Within PBEsol+DMFT at 600 K, Ca3Mn2Ge3O12 garnet (No. 88) is found to have a magnetic-ion character at the poorer band edge in DMFT, set to 0 if gapless or if a wide band determines the gap of 61 % and a mean persistent Mn moment (DMFT) of 3.91 Bohr magnetons.
Within r2SCAN meta-GGA, the (311) surface of ScInS3 (Fddd) is found to have a surface formation energy of 0.48 J m-2.
Within r2SCAN meta-GGA, Mg2RuGa3 (No. 194) is found to have a formation energy from the elements of -0.29 eV per atom.
Within r2SCAN meta-GGA, CdIn4Sb4S (No. 160) is found to have a bulk modulus K of 45 GPa.
Gd2Fe2Br (P63/mmc) was studied in r2SCAN meta-GGA (remark: the magnetic order is undecided), where its maximum local magnetic moment equals 7.29 Bohr magnetons, its spontaneous magnetization equals 1.30 T, its abs((N_↑ − N_↓)/(N_↑ + N_↓)) at E_F equals 17 % and its E(lowest non-FM order) − E(FM) equals -135 meV per magnetic atom.
Within HSE06 hybrid DFT, BaTiOF4 (No. 57) is found to have a calculated smallest direct gap of 5.19 eV and a calculated E_g (with SOC) of 5.19 eV.
CaRhH3 (No. 221) was studied in r2SCAN meta-GGA, where its G equals 54 GPa and its E equals 140 GPa.
Hf2MnSi2 (No. 12) was studied in r2SCAN meta-GGA, where its theoretical density equals 9.64 g cm⁻³, its decomposition energy (negative if stable) equals 42 meV atom⁻¹, its atomisation energy per atom equals 5.79 eV per atom and its D(E_F) equals 0.53 per eV per atom.
Within r2SCAN meta-GGA, Li2AgF5 (No. 15) is found to have a formation energy from the elements of -2.17 eV per atom.
ZrSn2Se4 (No. 55) was studied in r2SCANh, where its magnetic moment per atom equals 0.00 μ_B/atom.
Within a photovoltaic cell's simulation (drift-diffusion, with HSE06's gap and AMSET on r2SCAN's bands), Er2O2Se (P-3m1) is found to have a PCE under a 450 nm laser of 0.00 %.
SrMg2(PO4)2 (No. 147) was studied in HSE06 hybrid DFT, where its calculated smallest direct gap equals 6.69 eV.
Within r2SCAN meta-GGA, a CaNi2Zn3(30-31) slab (No. 191) (ISPIN = 1) is found to have a surface formation energy of 1.33 J m-2.
Within PBEsol+DMFT at 600 K with a fixed double counting, paramagnetic, Zr2Ni2Sn (P4/mbm) is found to have a calculated paramagnetic-phase band gap from dynamical mean-field theory of 0.0 eV, an effective mass enhancement from dynamical mean-field theory of 1.08, a DMFT electronic specific heat coefficient per formula unit of 6.7 mJ/(mol K²), a maximum instantaneous local moment along a single axis (DMFT) of 1.03 Bohr magnetons and a largest long-time local moment (z component, paramagnetic DMFT) of 0.03 Bohr magnetons.
GeSiS4 (I-4) was studied in r2SCAN meta-GGA, where its formation energy from the elements equals -0.57 eV per atom.
Within r2SCAN+rVV10, a K3TaTe4(310) slab (No. 217) is found to have a surface formation energy of 0.36 J m-2.
an ordered HgTe0.8Se0.2(11-23) slab (No. 160) was studied in r2SCAN+rVV10, where its surface formation energy equals 0.29 J m-2.
Within diffusion Monte Carlo on cohesion (with LDA's fixed nodes, against r2SCAN+rVV10), Ba2Ca2Sb2O (No. 139) is found to have a ΔE_coh (DMC − DFT) of -0.39 eV per atom.
Within r2SCAN meta-GGA, Fe3Al2Si4 (No. 63) is found to have a bulk modulus K of 191 GPa.
Within G0W0@HSE06, 9R-BaMnO3 is found to have a minimum spin-conserving direct band gap (HSE06+G0W0) of 4.18 eV, a spin splitting of the conduction band edge (HSE06+G0W0) of 0.00 eV, a HSE06+G0W0 band gap of 4.18 eV and an exchange splitting of the valence band maximum from G0W0 on top of HSE06 of 0.00 eV.
Within HSE06 hybrid DFT, Hg3Se2F2 (No. 199) is found to have a calculated band gap of 2.84 eV.
wurtzite MnO was studied in r2SCAN+U, where its cell volume per atom equals 13.3 Å³/atom. Experiment gives it a volume of 13.26 Å³/atom (diffraction).
Within r2SCAN meta-GGA, Cu2CdGeTe3Se (No. 8) is found to have a formation energy from the elements of -0.27 eV per atom.
Within r2SCAN meta-GGA, Ba2SrWO6 (C2/m) is found to have a G of 38 GPa and an E of 102 GPa.